Calculated properties

Sr<sub>3</sub>As<sub>2</sub> (strontium arsenide) in P-3m1 by PET-OMAD-S (machine-learned potential) → energy of formation -1.11 eV/atom; vs expt.: Sr3As2 (phase not stated): formation enthalpy = -147.3 kcal/mol (298 K)
Sr<sub>4</sub>Cu<sub>2</sub>N in I4/mmm by hybrid DFT (HSE06) → density of states within about 0.2 eV of the Fermi level 0.408 states/eV per atom
TiTaHfAl<sub>5</sub> in P4/mmm by WC → density of states within about 0.2 eV of the Fermi level 0.404 states/eV per atom
SrPt<sub>2</sub>Hg<sub>3</sub> in P6/mmm by hybrid DFT (HSE06) → bulk modulus 86 GPa
CaPdGa<sub>2</sub>Pb in I4mm by DFT (r2SCAN) → density of states within about 0.2 eV of the Fermi level 0.347 states/eV per atom
Ruddlesden–Popper Sr<sub>3</sub>Ti<sub>2</sub>O<sub>7</sub>, +2.25% shear strain between [100] and [001] by mTASK → calculated band gap 3.01 eV; vs expt.: unstrained Sr3Ti2O7 (layered perovskite, I4/mmm): band gap = 3.2 eV
Ni<sub>2</sub>In in Fd-3m by DFT-PBEsol → bulk modulus 159 GPa
AlB3N3P in R3m by MS-PBEl → density of states within about 0.2 eV of the Fermi level 0.063 states/eV per atom
rock-salt BaO in Fm-3m by PBEsol+D3(BJ) → calculated band gap 1.86 eV; vs expt.: band gap = 3.98 eV (NaCl structure, 2 K, direct, at X)
Li<sub>4</sub>Te<sub>3</sub>S in P1 by r²SCAN+D3(BJ)-ATM (remark: doubtful: it includes the strain energy of another functional's geometry) → energy of formation -0.89 eV/atom
TeS<sub>2</sub> (tellurium disulfide) in R-3m, -3% biaxial strain in the (0001) plane by r²SCAN+D3(BJ) → lowest optical phonon at the zone centre (negative if imaginary) 75.99 cm⁻¹
Pt (platinum) by vdW-DF3-opt1 → volume 15.2 Å³/atom; vs expt.: volume = 15.09 Å³/atom (diffraction)
VMoSe<sub>3</sub>Te in P3m1 by r²SCAN+rVV10 → volume 21.8 Å³/atom
Mn<sub>2</sub>CoSn in F-43m, -2.4% uniaxial strain along [111] by DFT (r2SCAN) → density of states within about 0.2 eV of the Fermi level 0.293 states/eV per atom, mean Fermi velocity 6.144 10⁵ m/s, spin polarisation near the Fermi level 11.06 %, largest spin moment on one atom 3.896 μB, energy relative to the unstrained cell 5.918 meV/atom, uniaxial stress, positive in tension -5.596 GPa
Na<sub>2</sub>TlInI<sub>4</sub> in P2/m by DFT (r2SCAN) → hole mass (harmonic mean over directions) 0.693 m_e
CuFeI<sub>4</sub> in I-4 by DFT (r2SCAN) (remark: not the ground state; without LO-TO splitting) → top optical phonon 225 cm-1